4H-SnS₂; rev-vdW-DF2; mean lattice thermal conductivity at 300 K: 8.980 W/(m K); lattice thermal conductivity across the c axis at 300 K: 12.49 W/(m K); lattice thermal conductivity along the c axis at 300 K: 1.966 W/(m K); mean lattice thermal conductivity at 300 K with a single isotope of each element: 9.157 W/(m K); vs experimental value: SnS2 (P-3m1): thermal conductivity 3.45 W/(m K) (nanostructure, 16 nm, in the basal plane, 295 K, microfabricated thermoelectric measurement platform)
Y₃Sc₂AlN₆ (C2/m, #12); GGA-PBEsol; shear modulus (Hill average): 124.6 GPa; Young's modulus (Hill average): 305.5 GPa; Poisson's ratio (Hill average): 0.226; longitudinal speed of sound in a polycrystal: 8.206 km/s; transverse speed of sound in a polycrystal: 4.885 km/s